## W$_2$Ru$_5$Co (Amm2)
PET-OMat-S (machine-learned potential) results
bulk modulus: 285 GPa

## SnSe (P-6m2)
DFT-LDA results
bulk modulus: 52 GPa
experiment: SnSe (alpha-SnSe, GeS type, orthorhombic Pnma): bulk modulus = 31.1 GPa (synchrotron powder XRD in DAC)

## AuZn3 (Pmm2)
DFT (PBEsol) results
bulk modulus: 119 GPa

## CdSc2SnO6 (R3)
r2SCAN meta-GGA results
bulk modulus: 172 GPa

## InAl$_3$N$_2$Sb$_2$ (Cmm2)
PET-OMAD-S (machine-learned potential) results
bulk modulus: 75 GPa

## Ti$_6$FeGa$_2$ (P-62m)
MACE-MPA-0 (machine-learned potential) results
bulk modulus: 110 GPa

## CoRu$_2$Cu (P4/mmm)
r2SCAN meta-GGA results
bulk modulus: 202 GPa

## BaMgAg$_2$As$_2$O$_8$ (P-3)
DFT (PBEsol) results
bulk modulus: 88 GPa